Computed values

Ga2SeS [Pnma] was studied in HSE06, where its calculated electronic band gap equals 2.12 eV.

Within r2SCAN, CaRu2P2 [I4/mmm, no. 139] is found to have a calculated electronic band gap of 0.00 eV.

Within G0W0 with spin-orbit coupling, Ga4SnO8 [C2/m, no. 12] is found to have a calculated electronic band gap of 4.80 eV.

IrIn31Sb32 [P-43m, no. 215] was studied in HSE06, where its calculated electronic band gap equals 0.00 eV.

Within DD-r²SCANH with spin-orbit coupling, La3GaO6 [Cmc21] is found to have a calculated electronic band gap of 6.49 eV.

Within r²SCAN+rVV10, La3GeCl3 [I4_132, no. 214] is found to have a calculated electronic band gap of 0.00 eV.

Within HSE06, AgCdInSe3 [Cc] is found to have a calculated electronic band gap of 0.91 eV.

Cu2InAlSe4 [I-4, no. 82] was studied in HSE06+D3, where its calculated electronic band gap equals 1.66 eV.

Within HSE06, Ge2Sb2Se5 [P-3m1] is found to have a calculated electronic band gap of 0.47 eV.

Mg15PtS16 [Im-3m, no. 229] was studied in r²SCANh, where its calculated electronic band gap equals 1.86 eV.

Ba3In2O6 [I4/mmm] was studied in HSE06 with spin-orbit coupling, where its calculated electronic band gap equals 2.10 eV. Experimentally, it has a band gap of 2.8 eV (tetragonal, powder).

Within HSE06, RbScSnO4 [Pm, no. 6] is found to have a calculated electronic band gap of 4.48 eV.